Computed values

Mg-W-Ir compound Mg5WIr6 (No. 71)
functional: DFT (r2SCAN)
bulk modulus B_0: 179 GPa

RaGa2O4 (radium gallium oxide) (No. 182)
functional: DFT (r2SCAN)
mean atoms-in-molecules (AIM) charge on Ra: 1.68 e
mean atoms-in-molecules (AIM) charge on Ga: 1.92 e
mean atoms-in-molecules (AIM) charge on O: -1.38 e

Bi3 Cl4 O4 Y1 (No. 25)
functional: r²SCAN shifted to the HSE06 gap + spin-orbit coupling
refractive index n_a at 589 nm: 2.43
refractive index for 589 nm light polarised parallel to the b-axis: 2.44
c-axis refractive index at 589 nm: 2.26

C1 Sc4 Se1 Te2 (No. 10)
functional: DFT (r2SCAN)
mean atoms-in-molecules (AIM) charge on Sc: 1.61 e
mean atoms-in-molecules (AIM) charge on C: -2.37 e
mean atoms-in-molecules (AIM) charge on Te: -1.29 e
mean atoms-in-molecules (AIM) charge on Se: -1.51 e

B6 Ga1 O18 Sc1 Sr6 (No. 148)
functional: r²SCAN shifted to the HSE06 gap
ordinary refractive index at 589 nm: 1.73
c-axis refractive index at 589 nm: 1.74

Br6 K1 O2 W2 (No. 71)
functional: r²SCAN+U+rVV10
ΔE_f: -1.25 eV/atom

Mg-Ag-Ga compound MgAg4Ga (No. 123)
functional: DFT (r2SCAN)
ε″ (interband, 0.5 eV): 105
ε″ (interband, 0.75 eV): 44
ε″ (interband, 1 eV): 18
ε″ (interband, 1.25 eV): 9.3
ε″ (interband, 1.5 eV): 8.7
ε″ (interband, 2 eV): 14

ordered TlTe0.5S1.5 (No. 62)
functional: hybrid DFT (HSE06)
calculated smallest direct band-gap energy E_g,dir: 1.91 eV
calculated band gap in the presence of spin-orbit coupling: 1.60 eV
calculated E_g^dir (with SOC): 1.70 eV
lab value: smallest direct gap 1.61 eV (UV/Vis/NIR absorption)

Ti-Mn-Co compound TiMn2Co (No. 216)
functional: DFT (r2SCAN)
average volume per atom: 13.4 Å^3/atom

Y-Rh-In compound Y4RhIn3 (No. 123)
functional: DFT (r2SCAN)
5p orbital population per In atom (occupied states): 2.3
barycentre of the filled part of the In 5p band referenced to the Fermi energy: -2.20 eV

Ba3ScNb2O9 (barium scandium niobium oxide) (No. 164)
functional: DFT (r2SCAN)
average volume per atom: 13.9 Å^3/atom

Ru-Cu-Zn-Ga compound RuCuZnGa (No. 216)
functional: DFT (r2SCAN)
optical reflectivity R at 450 nm: 42 %
optical reflectivity R at 550 nm: 51 %
optical reflectivity R at 633 nm: 56 %
optical reflectivity R at 650 nm: 58 %